At the r2SCAN+rVV10 level, rhombohedral Sc2ZrAs2Se2 in R-3m shows a formation energy of -1.56 eV/atom. At the r2SCAN+rVV10 level, orthorhombic CuAlCl4 in Pmn2_1 shows a formation energy of -1.44 eV/atom. At the r2SCAN+rVV10 level, triclinic KVMoO6 in P-1 shows a formation energy of -2.31 eV/atom. According to r2SCAN+U, orthorhombic TbMnCrO6 in Cmcm has a formation energy of -2.35 eV/atom. According to r2SCAN, rhombohedral GdLuO3 in R3c has a formation energy of -3.75 eV/atom. At the PBE level, tetragonal KMnO4 in I-42m shows a formation energy of -1.55 eV/atom. In experiments on KMnO4 (Pnma), the formation enthalpy is -813 kJ/mol (298 K). At the PBE+U level, hexagonal RbVCl3 in P6_3/mmc shows a formation energy of -1.85 eV/atom. At the r2SCAN level, Sc2MoB6 in R-3m shows a formation energy of -0.89 eV/atom. According to PBE, tetragonal Ti3TaRe2Pd2 in P4/nmm has a formation energy of -0.48 eV/atom. According to r2SCAN+D4, Zr4OCl4 in R-3m has a formation energy of -2.03 eV/atom. At the r2SCAN+rVV10 level, orthorhombic KCo2Te2 in Cmmm shows a formation energy of -0.36 eV/atom. At the r2SCAN+U level, triclinic Cs6FeMo2O10 in P-1 shows a formation energy of -1.99 eV/atom. At the r2SCAN+rVV10 level, rhombohedral Bi3Se4 in R-3m shows a formation energy of -0.34 eV/atom. In experiments on it, the formation enthalpy is -204.5 kJ/mol, or -0.3028 eV/atom (powder, 298 K, EMF of concentration cells). According to r2SCAN+U, rhombohedral RbVF3 in R-3m has a formation energy of -3.04 eV/atom. According to r2SCAN, cubic Ba2CuNbO6 in Fm-3m has a formation energy of -2.54 eV/atom. According to r2SCAN, monoclinic MnFe(BO3)(CO3) in P2/c has a formation energy of -1.91 eV/atom.